Simulation summary

| compound | space group | system | experiment | method | remark | result |
|---|---|---|---|---|---|---|
| LaScGe | I4/mmm, tetragonal | - | - | PET-MAD-S 1.6 (machine-learned potential) | - | volume 26 Å³/atom |
| TiTaCo6 | P4/mmm | - | - | PBE | - | density of states within about 0.4 eV of the Fermi level 1.092 states/eV per atom |
| monoclinic Ag2CO3(001) surface | - | t_film = 9.8 Å | - | PBEsol | - | electron affinity 5.0 eV |
| chalcopyrite CdGeAs2 | - | - | - | PBE | - | volume 26 Å³/atom |
| Na3LiS4 | P-6m2 | (11-20) surface, 8.6 Å film | - | PBEsol | - | ionization energy 4.1 eV |
| ordered Al0.5Ga0.5H3 | Imma, orthorhombic | - | - | rev-vdW-DF2 | doubtful: it includes the strain energy of another functional's geometry | energy of mixing from AlH3 and GaH3 in the Fd-3m structure 14.10 meV/atom |
| LaYTa2O8 | P2, monoclinic | chlorine substituting for oxygen (Cl_{O}) (site 1 of 4), Cl doping level: 12.5% | - | MS2 | - | net spin moment of the cell 1 μB; largest spin moment on one atom 0.627 μB |
| PtPdGeSi(010) surface | P2_1/m, monoclinic | t_film = 7.2 Å | - | PBEsol | - | mean distance to the nearest neighbour 2.394 Å; distance between the film's outermost nuclei 5.583 Å; shortest distance between two atoms 2.338 Å |
| Sc4AlInN6 | C2/m, monoclinic | oxygen substituting for nitrogen (O_{N}) (next to 2 Al, 1 In and 3 Sc), O doping level: 16.7% | - | LDA (VWN) | - | theoretical widest gap near the Fermi level 1.014 eV; theoretical gap between filled and empty levels 0.000 eV |
| Mg3Cd | P63/mmc | - | - | r²SCAN+D3(BJ) | doubtful | density of states within about 0.4 eV of the Fermi level 0.300 states/eV per atom |
| α-GeSe | Pnma, orthorhombic | two-dimensional (2D) nanosheet, 4-layer stack | GeSe (Pnma): electron affinity 4.27 eV (ionisation energy less the band gap) | LDA | - | electron affinity 4.0 eV |
| ordered Ga0.4Al0.6As(11-20) surface | R3m, rhombohedral | t_film = 6.1 Å | - | PBE | - | mean distance to the nearest neighbour 2.471 Å; distance between the film's outermost nuclei 4.559 Å; shortest distance between two atoms 2.448 Å |
| BiSeI | Pnma | - | formation enthalpy -103 kJ/mol (at 298 K, by electromotive force measurements) | PET-MAD-S 1.6 (machine-learned potential) | - | formation energy -0.6 eV/atom |
| NiFe | C2/m | (001) surface, 4.3 Å film | - | r2SCAN | - | net magnetic moment 1.9 μB/atom |
| Ti2NP(11-20) surface | R-3m, rhombohedral | t_film = 9.5 Å | - | LDA | doubtful | density of states within about 0.2 eV of the Fermi level 0.372 states/eV per atom |
| BaIn4 | - | (100) film, about 7 Å thick, with Mg for the outermost In | - | r²SCAN+rVV10 | - | theoretical band gap 0.0 eV |
| beta-LiPb | Pm-3m | (110) surface, 7.4 Å film | - | PBEsol | - | surface energy 0.6 J/m2 |
| Ga2S2Se | Cc | (010) surface, 9.8 Å film | - | HSE06@PBE | - | theoretical band gap 2.5 eV |
| ScAlO3 perovskite | Pnma | (001) surface, 9.9 Å film | - | HSE06 | - | electron affinity 2.3 eV |
| LaSi2TaO8(100) surface | I-4m2, tetragonal | t_film = 6.9 Å | - | PBEsol | - | ionization energy 7.3 eV |
| ordered Ta0.5Nb0.5P2 | Cm, monoclinic | neutral niobium monovacancy (V_{Nb}), 36-atom supercell, elemental reference states | - | PET-OMAD-S (machine-learned potential) | - | formation energy 5.2 eV |
| Fe2CoNi | Pmmm, orthorhombic | - | - | PBEsol | - | net magnetic moment 1.8 μB/atom |
| GeC | P3m1 | neutral C vacancy (site 3 of 5), 30-atom cell, C-rich | - | r2SCAN | doubtful: it includes the strain energy of another functional's geometry | formation energy 3.2 eV |
| TiNbRu2 | - | (110) film, about 9 Å thick, with Ir for the outermost Ru | - | r2SCAN | doubtful | density of states within about 0.2 eV of the Fermi level 0.496 states/eV per atom |
| BaSrS3 | I4_1md, tetragonal | - | - | PBEsol | - | hole mass (harmonic mean over directions) 1.004 m_e; energy of mixing from Ba2S3 and Sr2S3 in the I41md structure 19.83 meV/atom |
| Ga2Al3P2As3 | Cm | (010) surface, 5.9 Å film | - | LDA | doubtful: it includes the strain energy of another functional's geometry | surface energy 1.0 J/m2 |
| LaPd2Sb2 | P4/nmm | (100) surface, 7.0 Å film | - | AM05 | doubtful: it includes the strain energy of another functional's geometry | surface energy 0.9 J/m2 |
| fcc Ag(001) surface | - | t_film = 6.1 Å | - | PBEsol | - | mean distance to the nearest neighbour 2.839 Å; distance between the film's outermost nuclei 3.980 Å; shortest distance between two atoms 2.839 Å |
| ZrSe2 | P-3m1, trigonal | - | - | PET-OMat-S+D3(BJ) (machine-learned potential) | - | volume 24 Å³/atom |
| FeCo2(11-20) surface | P-3m1, trigonal | t_film = 4.9 Å | - | PBEsol | doubtful | density of states within about 0.2 eV of the Fermi level 1.132 states/eV per atom; spin polarisation near the Fermi level -68.73 % |
| In2GaPAs2 | P3m1, trigonal | silicon substituting for indium (Si_{In}) (next to 3 As and 1 P), 1 of 8 replaced | - | PBE+D3(BJ) | doubtful: it includes the strain energy of another functional's geometry | substitution energy 0.6 eV |
| rock-salt PbTe | Fm-3m | neutral Pb vacancy, 32-atom cell | - | PBE | doubtful | net spin moment of the cell 0.336 μB; largest spin moment on one atom 0.052 μB |